DFT results

PET-OMat-S (machine-learned potential) predicts that C2 Hf1 Si1 [P63mc] (remark: without LO-TO splitting) has a highest optical phonon frequency at Γ of 790 cm^-1.
Experiment gives Mg1 P2 Si1 (I-42d) a volume of 20.65 Å³/atom (diffraction). PBE predicts that Mg1 P2 Si1 [P3m1] has an atomic volume of 21.7 Å³/atom.
Experiment gives unstrained YZn (Pm-3m) a bulk modulus of 62 GPa. PBEsol predicts that YZn [Pm-3m] (on the lattice of LaZn) has a bulk modulus B of 36 GPa.
SevenNet-l3i5+D3(BJ) (machine-learned potential) gives In5GaSe5S [P3m1] (-1.5% uniaxial strain along [1-100]) an atomic volume of 28.1 Å³/atom.